Computed values

Ta2NbN3 (P-62c, #190); GGA-PBEsol; ΔH_f: -1.3 eV per atom
Ta2CSe2 (R-3m, #166); HSE12s; electronic DOS in a window of about ±0.2 eV centered on the Fermi energy: 0.198 states/eV per atom
Pt3S4Se2 (P3m1); LDA; calculated direct gap E_g,dir: 0.522 eV
Sc3Ir2Ag (Cmmm, #65); r²SCAN; electronic DOS in a window of about ±0.2 eV centered on the Fermi energy: 0.481 states/eV per atom; direction-averaged Drude plasma frequency: 5.043 eV; ρ_0λ averaged over transport directions: 11.60 10⁻¹⁶ Ω m²
Ta4PdPt5 (Amm2, #38); vdW-DF2; calculated electronic band gap: 0.0 eV
HfZrO2 (P321, #150); HSE; energy of mixing ΔE_mix (reference states: ZrO and HfO, both in space group P-62m): 0.279 meV/atom
Mg3Ta2O8 (R-3m, #166); BLYP; average high-frequency dielectric constant: 3.341; isotropically averaged refractive index n(λ → ∞): 1.828; double refraction (n_e − n_o): 0.031
RbC2N2Br (C2/m, #12); WC; volume: 29 A^3/atom
Ti2VGe6 (C222, #21); r²SCAN+SOC; electronic DOS in a window of about ±0.2 eV centered on the Fermi energy: 0.375 states/eV per atom
Ta2Nb5 (I4/mmm, #139); PET-OMAD-S (machine-learned potential) (remark: without LO-TO splitting); highest-frequency Γ mode without LO–TO splitting: 206 cm^-1
ZnInAlSe3S (P1, #1); GGA-PBEsol; aggregate compressional wave velocity V_P: 3.820 km s⁻¹; speed of sound (shear waves, polycrystal): 2.168 km s⁻¹; θ_D from elastic constants: 247.4 K
SrMg2Cu2 (Fmmm, #69); GGA-PBEsol; volume: 22 A^3/atom
Ti5Pd (P4/mmm, #123); PET-OMAD-S (machine-learned potential) (remark: doubtful: it relaxed to a cell whose proportions differ from the given one's by over 8%); volume: 16 A^3/atom
Tl2ZrCl4IBr (Cm), +4.5% biaxial strain in the (001) plane; PET-OMat-S (machine-learned potential); volume: 36 A^3/atom
Cu2ZnZrSe4 (I-4); HSE; calculated electronic band gap: 1.9 eV
InFeVBr6 (P312, #149); HSE (remark: not the ground state); highest spin moment of any atom: 4.013 Bohr magnetons
AuSn (I4/mmm, #139); WC; volume: 23 A^3/atom [observed: AuSn (P63/mmc): volume 22.35 Å³/atom (diffraction)]
YRhPO (P4/nmm, #129); SevenNet-l3i5 (machine-learned potential); volume: 16 A^3/atom
CaYPt2 (P4/mmm, #123); PET-MAD-S 1.6 (machine-learned potential); Hill-averaged shear modulus G_H: 35.08 GPa; E_Hill: 90.73 GPa; elastic stiffness constant C11: 121.5 GPa; elastic stiffness constant C12: 54.87 GPa; elastic stiffness constant C13: 47.24 GPa; elastic stiffness constant C33: 116.7 GPa
ScWN3 (R3c, #161); r²SCAN; min. optical phonon freq. at Γ (imag. as negative): 161.6 cm^-1; average high-frequency dielectric constant: 11.29; isotropically averaged refractive index n(λ → ∞): 3.360
CaLaNi2Si4 (Amm2), +3% biaxial strain in the (100) plane; SevenNet-l3i5 (machine-learned potential); min. optical phonon freq. at Γ (imag. as negative): 63.35 cm^-1
K3MgZnBiO6 (C2); GGA-PBEsol; ΔH_f: -1.6 eV per atom
Zr4SeS3 (I4mm, #107); HSE; electronic DOS in a window of about ±0.4 eV centered on the Fermi energy: 0.446 states/eV per atom; maximum phonon frequency at Γ (simulation cell): 322.0 cm^-1
YTi2N3 (I4/mmm, #139), under an applied pressure of 3 GPa; r²SCAN; dilatation ΔV/V: -1.324 %
ZrTaSnSe6 (P3m1); rVV10; min. optical phonon freq. at Γ (imag. as negative): 19.72 cm^-1
1T-CoTe2; r²SCAN; phonon-induced electrical resistivity parallel to the basal plane at 300 K: 21.26 uOhm cm; phonon-limited resistivity along the c axis at 300 K: 51.47 uOhm cm; electron-phonon coupling strength λ: 0.491; electronic MFP λ_e (T = 300 K): 6.668 nm
Cu2Al (P21/m); r²SCAN; electronic DOS in a window of about ±0.2 eV centered on the Fermi energy: 0.207 states/eV per atom
Na2Cu2ZrSe4 (C2/m, #12); HSE (remark: without LO-TO splitting); highest-frequency Γ mode without LO–TO splitting: 227 cm^-1
Cs4AuBr3 (Cmmm, #65); PET-OMAD-S (machine-learned potential); Hill-averaged shear modulus G_H: 5.61 GPa; E_Hill: 14.50 GPa; Poisson's ratio (Hill): 0.293; aggregate compressional wave velocity V_P: 2.095 km s⁻¹; speed of sound (shear waves, polycrystal): 1.134 km s⁻¹; θ_D from elastic constants: 105.1 K
ZrPbO4 (I41md, #109); MACE-MPA-0 (machine-learned potential); Hill-averaged shear modulus G_H: 60.27 GPa; E_Hill: 159.0 GPa; elastic stiffness constant C11: 294.4 GPa; elastic stiffness constant C12: 5.41 GPa; elastic stiffness constant C13: 117.4 GPa; elastic stiffness constant C33: 272.9 GPa
Ca2As2O7 (C2/m, #12), same cell size and shape as Ca2Ta2O7; evGW0@r²SCAN; calculated direct gap E_g,dir: 6.308 eV
CoZnSn2O6 (R3, #146); r²SCAN+rVV10; magnetic moment: 0.3 μ_B/atom